DFT results

ZrMoS4 (P-6m2, hexagonal), +2% biaxial strain in the (0001) plane
functional: rev-vdW-DF2
average volume per atom: 21 Å^3/atom

PtAl4 (Ccce, orthorhombic)
functional: PBEsol
average volume per atom: 17 Å^3/atom

MoCrB8 (C2/m, monoclinic), at 9 GPa
functional: PBE
average volume per atom: 8 Å^3/atom

TiHfCN (R3m, rhombohedral), -0.5% uniaxial strain along [11-20]
functional: PBE
average volume per atom: 11 Å^3/atom

strontium fluoride (P4_2/mnm, tetragonal)
functional: PET-MAD-S 1.6+D3(BJ) (machine-learned potential)
average volume per atom: 19 Å^3/atom
observed: SrF2 (Fm-3m): volume 16.26 Å³/atom (diffraction)

vacancy-ordered double perovskite cesium hexaiodostannate(IV), +1% uniaxial strain along [001]
functional: PET-OMAD-S (machine-learned potential)
average volume per atom: 43 Å^3/atom
observed: unstrained Cs2SnI6 (Fm-3m): volume 43.67 Å³/atom (293 K, diffraction)

GeBi2Te4 (I-4m2)
functional: PBE
average volume per atom: 35 Å^3/atom
observed: GeBi2Te4 (R-3m): volume 29.61 Å³/atom (diffraction)

Ti3AuC (Pm-3m, cubic)
functional: MACE-MPA-0 (machine-learned potential)
average volume per atom: 14 Å^3/atom

InGaN2 (P3m1, trigonal), -3% biaxial strain in the (11-20) plane
functional: PBE
average volume per atom: 13 Å^3/atom

SnCSi6 (P-42m), -1.5% biaxial strain in the (001) plane
functional: PBE
average volume per atom: 19 Å^3/atom

Li2PbHfSe4 (Pmm2, orthorhombic)
functional: PBEsol
average volume per atom: 23 Å^3/atom

Sn3SiS8 (P-3m1, trigonal)
functional: PBE+D3(BJ)
average volume per atom: 21 Å^3/atom

Zn2SeTe (P2, monoclinic)
functional: PBEsol
average volume per atom: 23 Å^3/atom

Cu2InAlO4 (P-3m1)
functional: r2SCAN+D3(BJ)
average volume per atom: 12 Å^3/atom

FePd (P-6m2)
functional: PET-OMat-S (machine-learned potential)
average volume per atom: 14 Å^3/atom

NbWCr2N2 (P4/nmm, tetragonal), +0.75% biaxial strain in the (100) plane
functional: MACE-MPA-0 (machine-learned potential)
average volume per atom: 11 Å^3/atom